Computed values

Compound  Symmetry  Case  Functional  Result  expt.
InI  Cmcm  -  DFT-PBEsol  volume 34.7 Å³/atom  volume = 37.20 Å³/atom (diffraction)
B$_{2}$NP  P$\bar{4}$m2, tetragonal  substitutional S impurity at the P site, 6.25% S  DFT-PBE  calculated widest gap near the Fermi level 0.509 eV; calculated gap between filled and empty levels 0.000 eV  -
AlAsGaN (11$\bar{2}$0)  P3m1, trigonal  5.3 Å film  DFT-PBEsol  surface energy 0.47 J/m2  -
ordered MgSn$_{0.75}$Si$_{0.25}$N$_{2}$  R3m, rhombohedral  -  PET-OMAD-S (machine-learned potential)  bulk modulus 128 GPa  -
ordered GeAs$_{0.5}$P$_{0.5}$  Cm, monoclinic  ultrathin sheet, 1 layer  PBE0@PBE  calculated smallest direct gap 2.932 eV  -
Al$_{2}$InP$_{3}$ (11$\bar{2}$0)  P3m1, trigonal  8.0 Å film  DFT-PBE  ionization potential 5.59 eV  -
Al$_{2}$As$_{2}$GaSb  Cm, monoclinic  -  DFT-PBE  formation energy -0.33 eV/atom  -
TiVO4  P-421m  (100) surface, 6.8 Å film  WC  largest spin moment on one atom 1.434 μB  -